Compound  Space group  Case  Theory  Remark  Calculated energy band gap [eV]  measured
ordered MoS$_{0.25}$Se$_{1.75}$  Pm  -3% isotropic strain within the (001) plane  LDA  -  0.92  -
ZrPCl  P3m1  -1.2% isotropic strain within the (0001) plane  GW (G0W0 from PBE)  -  2.21  -
MoCr$_2$Si$_6$  C222  +1% isotropic strain within the (010) plane  PBE  -  0.25  -
PbSi  P6$_3$mc  -  PBEsol  -  0.00  -
cubic PbZrO$_3$  Pm$\bar{3}$m  -  HSE06  -  3.46  -
BiVSe$_4$  P$\bar{6}$m2  +1% isotropic strain within the (0001) plane  AM05  -  0.00  -
ordered PbS$_{0.5}$Se$_{0.5}$  C2/m  +3% isotropic strain within the (001) plane  PBE  doubtful: the gap is so narrow that the bands may be crossed or inverted  0.05  unstrained PbS0.5Se0.5 (alloy, Fm-3m): band gap 0.33 eV (300 K)
ordered Ge$_{0.125}$Si$_{0.875}$  Cm  starting from the monoclinic Cm structure  GW (G0W0 from PBEsol)  -  1.00  -
SnHfO$_3$  R$\bar{3}$  -4.5% biaxial (0001) strain at constant perpendicular cell length  optB88-vdW  -  1.93  -
Nb2CAs MAX phase  P63/mmc  +1.5% biaxial strain in the (0001) plane, other dimensions held  r2SCAN  -  0.00  unstrained Nb2CAs (P63/mmc): band gap 0 eV (a metal, no gap)
AuAlTeSe  Pmm2  P = 2 GPa  PBE0  -  0.30  -
Pb$_2$ZrTiO$_6$  Pmm2  -0.5% isotropic strain within the (001) plane  HSE03  -  3.36  -
LiHTa$_2$O$_6$  R3  P = 5 GPa  optB88-vdW  -  3.28  -
SnH  P4$_2$/mmc  -  r2SCAN  doubtful: it relaxed to a cell whose proportions differ from the given one's by over 8%  0.00  -
GaB$_3$N$_3$P  Pmm2  -  optB88-vdW  -  1.58  -
BaCeO$_2$F$_2$  R3m  -0.5% isotropic strain within the (10$\bar{1}$0) plane  PBE  -  1.87  -
CSi$_7$  Amm2  uniaxial [010] strain of +1%, laterally clamped  PBEsol  -  0.00  -
InS  -  2D sheet, uniaxial ΔL/L$_0$ = -0.8% along the in-plane direction orthogonal to a shortest lattice vector  PBE+D2  -  1.74  -
cubic double perovskite Sr$_2$CrMoO$_6$  -  -  LDA  -  0.00  -
HfSnSi2O8  I-4m2  -0.5% biaxial strain in the (001) plane  PBEsol  -  2.93  -
Ga$_3$AlP$_2$As$_2$  P$\bar{4}$m2  -  revPBE  -  1.30  -
CuBiOCl$_2$  Cmcm  -  HSE06  -  1.58  -
ReSSe  -  2D sheet, lattice fixed to that of WSSe  PBE+SOC  -  0.00  -
AlN  -  +2% biaxial (0001) strain at constant perpendicular cell length  WC  -  3.52  unstrained AlN (P63mc): band gap 6.1 eV (direct)